Calculated properties

When half-Heusler ZrRuSb is calculated with r2SCAN+rVV10, the density is 8.36 g/cm³, the energy above competing phases is 79 meV/atom, the cohesive energy is 5.81 eV/atom and the states at Fermi level is 1.31 per eV per atom.
We ran DD-r2SCANH with spin-orbit coupling on Cd5Al2Te8 in I-4m2, no. 119 and found that its excess of the least direct gap over the band gap by DD-r2SCANH is 0.00 eV.
When Ho6NpO12 in R-3, no. 148 is calculated with r2SCAN meta-GGA, the formation energy is -3.84 eV/atom.
When Er4Ni15BeIn4 in R3m, no. 160 (NSP calculation) is calculated with r2SCAN meta-GGA, the density is 10.04 g/cm³ and the states at Fermi level is 0.668 per eV per atom.
When Y2Te5 in Cmcm, no. 63 is calculated with DFT (PBEsol), the bulk modulus is 46 GPa.
When the (105) surface plane of Ta5Nb2 in I4/mmm, no. 139 is calculated with r2SCAN meta-GGA, the work function is 4.40 eV.
We ran r2SCAN+rVV10 on 1T-VSe2 in P-3m1, no. 164 and found that its exfoliation energy is 22.9 meV/Å².
We ran r2SCAN meta-GGA on the v_N⁰ defect in Ta3AlN in Cmcm, no. 63 (μ_N at the N-rich limit) and found that its formation energy is 2.64 eV.
We ran HSE06+D3 on SiSe2 in P42/nmc and found that its volume is 23.3 Å³/atom. In the lab, SiSe2 (Ibam) shows a volume of 28.28 Å³/atom (diffraction).
When the (001) surface of V2SiO5 in I41/amd is calculated with the study of adsorption in HSE06+D4 (starting from r2SCAN's structures), the adsorption energy of OH by HSE06+D4 is -1.16 eV.
When the (130) surface plane of MnAlCl6 in C2, no. 5 is calculated with r2SCAN+rVV10, the surface energy is 0.29 J/m2.
When the Cd_Al defect in Al17O21N3 in P1, no. 1 is calculated with the study of a defect (r2SCAN, against HSE06's band edges, with one trapped carrier's self-interaction removed), the defect's formation energy in mid-gap, under the growth that favours it is 2.53 eV.
When ordered Ga0.9375Al0.0625N in Im-3m, no. 229 is calculated with r2SCANh, the formation energy is -0.27 eV/atom.
We ran r2SCAN meta-GGA on the (001) surface plane of orthorhombic GdCrO3 and found that its surface energy is 1.75 J/m2.
When ZrPdAs in Pmmn, no. 59 is calculated with r2SCAN meta-GGA, the volume is 17.2 Å³/atom. When ZrPdAs (Pmmn) is measured, the volume is 16.72 Å³/atom (diffraction).
We ran a Pourbaix diagram (r2SCAN, with tabulated energies of ions and oxides) on HfTaC in Pnma, no. 62 (pH: 7) and found that its driving force to decompose in water at pH 7 and 0 V is 2.87 eV per atom, its share of its atoms other than O and H that dissolve or leave as gas at pH 7 and 0 V is 33 % and its volume of the solids with oxygen that it turns into at pH 7 and 0 V, over its own is 1.7.
When Er2Ni5B4 in C2/m, no. 12 is calculated with r2SCAN meta-GGA, the density is 8.77 g/cm³, the energy above competing phases is 32 meV/atom and the states at Fermi level is 0.43 per eV per atom.
When AgZnGaS3 in Cm, no. 8 is calculated with r2SCAN meta-GGA, the binding energy of a hydrogen-like donor is 34.2 meV, the orbital radius of a hydrogen-like donor is 23.3 Å and the static permittivity that screens a point charge is 9.0.
We ran r2SCAN+rVV10 on the (0001) surface plane of Mg3Nb6O11 in P-3m1, no. 164 and found that its surface energy is 1.80 J/m2.
We ran r2SCAN meta-GGA on La24HfTi11O60 in Pm, no. 6 and found that its density is 5.55 g/cm³, its energy above competing phases is 3 meV/atom and its cohesive energy is 7.05 eV/atom.
We ran r2SCAN meta-GGA on Mn4Fe8Ge3Si in C2/m, no. 12 and found that its bulk modulus is 151 GPa.
We ran r2SCAN+U+rVV10 on In3CrO6 in Ia-3 and found that its density is 6.71 g/cm³ and its energy above competing phases is 32 meV/atom.
When Cu2HfSn in P63/mmc, no. 194 is calculated with r2SCAN meta-GGA, the net magnetic moment is 0.00 μB/atom.
When Ra5Ga6O14 in Cmc21 is calculated with HSE06 hybrid DFT, the net magnetic moment is 0.00 μB/atom.